Computed values

compound; symmetry; experimental value; method; volume [Å³/atom]
monoclinic Li5SbO5; C2/m, no. 12; volume 9.64 Å³/atom (diffraction); DFT-r2SCAN; 9.7
monoclinic Ga32O47Se; C2, no. 5; -; B3LYP; 10.1
tetragonal Fe6Ga2B; P4/mmm, no. 123; -; DFT-r2SCAN; 11.7
tetragonal FeNi3Be2; P4/mmm, no. 123; -; DFT-r2SCAN; 9.5
monoclinic Ca7MgZn8O16; Cm, no. 8; -; r2SCANh; 11.6
Ni4InSb; P-6m2; -; DFT-r2SCAN; 13.6
tetragonal SrPd2Sb2; P4/nmm, no. 129; -; r2SCAN+rVV10; 23.1
tetragonal TbPt7Ge2; I4/mmm, no. 139; -; DFT-r2SCAN; 16.9